Calculated properties

Ga2 In1 Ru1 Sc4 (R-3m) by DFT (r2SCAN) => lattice constant a 4.752 Å, lattice constant c 23.17 Å
Cr1 Mo1 W1 (P3m1), neutral tungsten vacancy (14-fold site), 36-atom simulation cell by DFT (PBEsol) => density of states within about 0.4 eV of the Fermi level 0.724 states/eV per atom
Fe5 Ti4 V1 (P4/mmm) by DFT (r2SCAN) (remark: doubtful) => formation energy -0.19 eV per atom
merenskyite (palladium ditelluride), palladium-site silicon, substituted fraction x = 1/9 by HSE12s => density of states within about 0.4 eV of the Fermi level 0.346 states/eV per atom
ordered Hf<sub>0.75</sub>Zr<sub>0.25</sub>C (P4/mmm), (110)-oriented surface, 6.9 Å thin film by DFT (r2SCAN) => work function 3.77 eV
ordered Hg<sub>0.2</sub>Zn<sub>0.8</sub>Se<sub>0.2</sub>Te<sub>0.8</sub> (Cm), (010)-oriented surface, 4.3 Å thin film by r²SCAN+rVV10 => surface energy 0.33 J/m²
Hf5Te8 (C2/m) by DFT (PBEsol) => formation energy -0.81 eV per atom
Cu2 Sn1 Sr1 (P6<sub>3</sub>/mmc) by PET-OMAD-S (machine-learned potential) => elastic constant C44 15.84 GPa, Poisson's ratio (Hill average) 0.264, longitudinal speed of sound in a polycrystal 3.729 km/s, transverse speed of sound in a polycrystal 2.112 km/s, elastic Debye temperature 248.6 K
CaF2 (P-62m), neutral F vacancy (11-fold site), 54-atom cell, Ca-rich by SevenNet-l3i5 (machine-learned potential) => formation energy 0.03 eV
Al1 Fe1 La2 O6 (I4/m) by AM05 (remark: not the ground state) => largest spin moment on one atom 3.984 μB
Cd2 Mg1 Se3 (Cm), selenium-site phosphorus (site 2 of 6), substituted fraction x = 1/12 by hybrid DFT (HSE06) => computed gap between filled and empty levels 0.000 eV
Pt2 Ta1 (Pnma) by HISS => density of states within about 0.4 eV of the Fermi level 0.372 states/eV per atom
As1 Br1 S1 (P2<sub>1</sub>/m), arsenic-site germanium, substituted fraction x = 1/8 by r²SCAN+D3(BJ) => lattice constant a 6.246 Å, lattice constant b 3.708 Å, lattice constant c 6.583 Å, mean distance from the doped site to its 6 nearest neighbours 2.639 Å, change in volume per atom -0.454 %
thorium nitride iodide (P4/nmm), 2D sheet, 1-layer slab by r²SCAN+D3(BJ) => electron affinity 3.05 eV
full-Heusler HfCo<sub>2</sub>Ga, neutral antisite cobalt on the hafnium sublattice, 32-atom supercell, referenced to the pure elements by DFT (r2SCAN) => formation energy 1.57 eV
Bi1 Ge2 Y2 (P4/mbm), neutral germanium vacancy, 30-atom simulation cell by DFT (PBEsol) => density of states within about 0.4 eV of the Fermi level 0.526 states/eV per atom
Nb3 Ta10 (P-1), (010)-oriented surface, 16.2 Å thin film by DFT (PBEsol) => surface energy 2.91 J/m²
Cs1 K2 O4 Os1 (I-4m2), (100)-oriented surface, 9.6 Å thin film by DFT (r2SCAN) => ionization potential 3.26 eV
ScNb2Si2 (P4/mbm), (100) surface, 10.3 Å film by BEEF-vdW => density of states within about 0.2 eV of the Fermi level 0.884 states/eV per atom
V4Cr5 (I4/mmm), (110) surface, 6.1 Å film by r²SCAN+rVV10 => work function 5.01 eV
Bi1 Ti1 (P4/nmm), 2D sheet, 1-layer slab by SCAN+rVV10 => work function 4.51 eV
Pd2Te2SeS, B substituting for Se in a sheet, 1 in 4 by DFT (LDA) (remark: doubtful: it includes the strain energy of another functional's geometry) => substitution energy 2.66 eV
C1 N3 Nb2 Ta6 (P2/m), niobium-site molybdenum, substituted fraction x = 1/4 by rev-vdW-DF2 => density of states within about 0.4 eV of the Fermi level 0.410 states/eV per atom
TiMo2Al (F-43m), (110) surface, 8.8 Å film by PET-OMat-S (machine-learned potential) => surface energy 2.03 J/m²
quartz-type germanium(IV) oxide by hybrid DFT (HSE06) => volume 14.1 Å³ per atom [lab value: volume 13.53 Å³/atom (diffraction)]
Ag1 Sn4 (C2/m), neutral tin vacancy, in the tin-rich limit, using a cell of 30 atoms by DFT (LDA) => formation energy 0.59 eV
ordered CaAuAs<sub>0.5</sub>Sb<sub>0.5</sub> (P3m1), (11-20)-oriented surface, 6.8 Å thin film by hybrid DFT (HSE06) (remark: doubtful: it includes the strain energy of another functional's geometry) => surface energy 0.54 J/m²
Bi2 Pd4 Sb2 Sr3 (P-3m1), bismuth-site indium, substituted fraction x = 1/8 by DFT (r2SCAN) => lattice constant a 4.779 Å, lattice constant c 14.27 Å, mean distance from the doped site to its 4 nearest neighbours 2.870 Å, change in volume per atom -0.273 %
Al1 Na1 Se2 (C2/m), (001)-oriented surface, 16.9 Å thin film by optB88-vdW (remark: doubtful: it includes the strain energy of another functional's geometry) => surface energy 0.51 J/m²
Mg1 Nb1 Ti2 (P4/mmm), (110)-oriented surface, 4.7 Å thin film by r²SCAN+SOC => work function 3.91 eV
Cu1 Pt2 Y1 (I4/mmm) by DFT (r2SCAN) => lattice constant a 4.136 Å, lattice constant c 7.918 Å, density 13.31 g/cm³, mean distance to the nearest neighbour 2.863 Å, shortest distance between two atoms 2.863 Å
Hf3 Sc1 Te8 (C2/m), neutral interstitial scandium, 24-atom supercell, referenced to the pure elements by rev-vdW-DF2 => formation energy -2.31 eV